Computed values

crystal & symmetry & system & functional & remark & result & experiment \\
\hline
ordered Mg$_{0.5}$Zn$_{0.5}$Te & R3m & - & LDA & - & lowest Γ-point phonon frequency excluding acoustic modes (imaginary reported as negative) 39.53 cm-1 & - \\
LiWO$_{2}$ & R$\bar{3}$m & - & PET-OMAD-S (machine-learned potential) & - & V/N 8.9 Å^3/atom & - \\
Ba$_{3}$ZrSn$_{2}$O$_{9}$ & P4/mmm & - & GGA-PBEsol & - & lowest Γ-point phonon frequency excluding acoustic modes (imaginary reported as negative) 74.78 cm-1; direction-averaged optical dielectric constant 4.835; mean long-wavelength refractive index 2.199 & - \\
W$_{3}$Ag & Pm$\bar{3}$m & - & r²SCAN & - & heat of formation 0.58 eV/atom & - \\
hexagonal GeSb$_{4}$Te$_{7}$ & - & (0001) biaxial strain, ε = -1.2% & r2SCAN+rVV10 & - & V/N 31.4 Å^3/atom & - \\
TiNbSi2 & Cmmm & -2.4% biaxial strain in the (001) plane & GGA-PBEsol & - & V/N 14.5 Å^3/atom & - \\
Al$_{3}$PAs$_{2}$ & P3m1 & - & PET-OMAD-S (machine-learned potential) & - & V/N 22.0 Å^3/atom & - \\
SnI2 & Pnma & - & PBE0@PBE & - & calculated smallest direct gap 3.167 eV & SnI2 (layered 2H-PbI2 type (1T) monolayer, P-3m1): band gap = 2.94 eV (monolayer, film, scanning tunnelling spectroscopy) \\
Ti$_{2}$TaMoSi$_{4}$ & Pmm2 & - & SevenNet-l3i5 (machine-learned potential) & - & V/N 15.2 Å^3/atom & - \\
wurtzite GaP & - & - & GW (G0W0 from PBEsol) & - & calculated smallest direct gap 1.989 eV & GaP (P63mc): band gap = 2.19 eV (nanostructure, film, 10 K, photoluminescence excitation) \\
WVTe4 & - & sheet, on the lattice of WMoTe4 & r2SCAN+rVV10 & - & near-Fermi-level density of states (DOS, window half-width ≈ 0.2 eV) 0.609 states/eV per atom & - \\
alpha-quartz GeO2 & P3221 & - & SevenNet-l3i5 (machine-learned potential) & - & C44 33.57 GPa; Poisson's ratio from the Hill-averaged bulk and shear moduli 0.227; polycrystalline P-wave velocity 4.274 km/s; v$_{t}$ (polycrystal) 2.540 km/s; Θ$_{D}$ (elastic) 344.1 K & C44 = 37 GPa (single crystal, Brillouin scattering), longitudinal speed of sound = 4.1 km/s (α-quartz, polycrystal), transverse speed of sound = 2.55 km/s (α-quartz, polycrystal); GeO2 (amorphous): Poisson's ratio = 0.209 (298 K), Debye temperature = 307 K (from elastic constants, sound velocities) \\
HfSiO$_{4}$ & C2 & - & GGA-PBE & - & mean bond length between the Hf site and its 4 nearest neighbours 1.941 Å & - \\
ZrFe6Si6 & Cmmm & +0.75% uniaxial strain along [1-100] & GGA-PBE & doubtful & near-Fermi-level density of states (DOS, window half-width ≈ 0.4 eV) 0.811 states/eV per atom; largest local magnetic moment (spin contribution) 1.403 μB; strain energy per atom 0.630 meV/atom; axial stress under uniaxial loading (tensile positive) 2.090 GPa & - \\
LiAg$_{3}$O$_{2}$ & Ibam & [010]–[001] shear strain: +3.38% & PET-OMAD-S+D3(BJ) (machine-learned potential) & - & strain energy per atom 1.322 meV/atom; shear stress 0.965 GPa & - \\
ordered As$_{2}$S$_{1.5}$Te$_{1.5}$ & C2/m & - & rVV10 & - & V/N 26.1 Å^3/atom & - \\
Hf2SnSiO8 & Cmm2 & - & GGA-PBE & - & heat of formation -2.74 eV/atom & - \\
Ti$_{2}$N$_{2}$O & Cmc2$_{1}$ & +2% uniaxial deformation along [100], cell otherwise fixed & GGA-PBE & doubtful: the k-points may have missed a band edge, or a crossing of bands & conduction-band effective mass 1.03 m_0 & - \\
Ta3WSi8 & Immm & - & GGA-PBEsol & doubtful: it includes the strain energy of another functional's geometry & heat of formation -0.49 eV/atom & - \\
ordered Zr$_{0.5}$Ti$_{0.5}$O$_{2}$ & P2$_{1}$2$_{1}$2 & - & GGA-PBEsol & - & calculated smallest direct gap 2.735 eV & Zr0.5Ti0.5O2 (alloy, Pbcn): band gap = 3.65 eV (diffuse reflectance at room temperature) \\
Ti$_{3}$Co$_{3}$GeSi$_{2}$ & P$\bar{6}$2m & - & GGA-PBEsol & - & cell parameter a 5.975 Å; c 3.736 Å; crystallographic density D$_{x}$ 6.458 g/cm3; mean distance to the closest neighbouring atom 2.394 Å; smallest first-neighbour distance of cobalt 2.292 Å; largest Co–ligand distance in the first coordination shell 2.954 Å & - \\
SnGeS$_{2}$Se$_{2}$ & Pm & uniaxial strain ∥ [001]: +0.8% & PET-OMAD-S+D3(BJ) (machine-learned potential) & - & lowest Γ-point phonon frequency excluding acoustic modes (imaginary reported as negative) 79.49 cm-1 & - \\
In4Sb3As & P-43m & - & PET-MAD-S 1.6 (machine-learned potential) & - & polycrystalline shear modulus in the Voigt-Reuss-Hill approximation 20.48 GPa; Hill-averaged Young's modulus 53.48 GPa; C11 63.06 GPa; C12 37.13 GPa; C44 27.83 GPa; Poisson's ratio from the Hill-averaged bulk and shear moduli 0.305 & - \\
TiTa & Cmmm & +2% biaxial strain in the (001) plane & rSCAN & - & calculated band gap 0.00 eV & - \\
VNbC$_{2}$ & P4/mmm & - & r²SCAN & - & near-Fermi-level density of states (DOS, window half-width ≈ 0.4 eV) 0.492 states/eV per atom; relative energy vs. R$\bar{3}$m ordering 33.96 meV/atom & - \\
zinc-blende Si$_{0.5}$Ge$_{0.5}$ & F$\bar{4}$3m & - & GGA-PBEsol & - & V/N 21.3 Å^3/atom & - \\
half-Heusler LuNiBi & - & in the MgNiBi lattice & GGA-PBE & without LO-TO splitting & highest phonon wavenumber at q = 0 (without LO–TO splitting) 194 cm-1 & - \\
Mg$_{4}$MnN$_{4}$ & P$\bar{4}$3m & - & GGA-PBEsol & - & calculated band gap 0.00 eV & - \\
MoCoBa₂O₆ & Fm3̄m & - & r²SCAN & - & V/N 13.1 Å^3/atom & volume = 13.22 Å³/atom (diffraction) \\
Ru$_{2}$CoPdSi$_{8}$ & R3m & - & LDA & - & calculated band gap 0.00 eV & - \\
ordered GaP$_{0.5}$As$_{0.5}$ & P3m1 & - & HSE03 & - & calculated smallest direct gap 1.392 eV & GaP0.5As0.5 (alloy, F-43m): smallest direct gap = 2.04 eV (polycrystal, 1e+17 carriers per cm³, 300 K, electroreflectance) \\
rock-salt TiN & - & uniaxial strain ∥ [001]: -2% & GGA-PBE & - & calculated band gap 0.00 eV & unstrained TiN (rock-salt (B1), Fm-3m): band gap = 0 eV (a metal, no gap) \\